DFT results

When CuPt2W in P4/mmm (+1.5% biaxial strain in the (100) plane, other dimensions held) is calculated with PBEsol (remark: without LO-TO splitting), the highest Γ-point phonon frequency is 199 cm⁻¹.
We ran HSE06 on ZnGa2GeO6 in R3 (remark: without LO-TO splitting) and found that its highest Γ-point phonon frequency is 714 cm⁻¹.
We ran CHGNet 0.3.0 (machine-learned potential) on Ag7Ir in Fm-3m (+1.5% biaxial strain in the (001) plane) (remark: without LO-TO splitting) and found that its highest Γ-point phonon frequency is 167 cm⁻¹.
When WTiSSe3 in P3m1 is calculated with rVV10 (remark: without LO-TO splitting), the highest Γ-point phonon frequency is 361 cm⁻¹.
When Cd3Se2Te in Imm2 is calculated with HSE06 (remark: without LO-TO splitting), the highest Γ-point phonon frequency is 182 cm⁻¹.
We ran PBEsol+D3(BJ)+SOC on NiAs-type BaO in P63/mmc (+2.4% uniaxial strain along [1-100]) (remark: without LO-TO splitting) and found that its highest Γ-point phonon frequency is 438 cm⁻¹. When unstrained BaO (Fm-3m) is measured, the highest zone-centre phonon is 146 cm⁻¹ (infrared TO mode).
When LiCu3TiTe4 in P-43m is calculated with r2SCAN (remark: without LO-TO splitting), the highest Γ-point phonon frequency is 317 cm⁻¹.
When AuCd4 in I4/mmm is calculated with r2SCAN (remark: without LO-TO splitting), the highest Γ-point phonon frequency is 144 cm⁻¹.
When TiZnCuAgSe4 in I-4 is calculated with PET-OMat-S (machine-learned potential) (remark: without LO-TO splitting), the highest Γ-point phonon frequency is 304 cm⁻¹.
When Zr2As in I4/mmm (+2% uniaxial strain along [001], other dimensions held) is calculated with r2SCAN (remark: without LO-TO splitting), the highest Γ-point phonon frequency is 284 cm⁻¹.
We ran PBEsol on In2Ga2As3Sb in P3m1 (+1% biaxial strain in the (0001) plane) (remark: without LO-TO splitting) and found that its highest Γ-point phonon frequency is 243 cm⁻¹.
We ran rVV10 on SnTaSSe3 in P3m1 (remark: without LO-TO splitting) and found that its highest Γ-point phonon frequency is 314 cm⁻¹.
We ran SG4 on β-PbO2 (+1% biaxial strain in the (110) plane) (remark: without LO-TO splitting) and found that its highest Γ-point phonon frequency is 598 cm⁻¹. In experiments on unstrained PbO2 (P42/mnm), the highest zone-centre phonon is 653 cm⁻¹ (Raman).
We ran r2SCAN on Ga2In2PAs3 in R3m (+2% biaxial strain in the (10-10) plane) (remark: without LO-TO splitting) and found that its highest Γ-point phonon frequency is 316 cm⁻¹.
We ran PET-OMAD-S (machine-learned potential) on SnHgCuAgTe4 in I-4 (at 4 GPa) (remark: without LO-TO splitting) and found that its highest Γ-point phonon frequency is 211 cm⁻¹.
We ran PBEsol on ZnMgSe2 in P-4m2 (+0.75% shear strain between [100] and [001]) (remark: without LO-TO splitting) and found that its highest Γ-point phonon frequency is 303 cm⁻¹.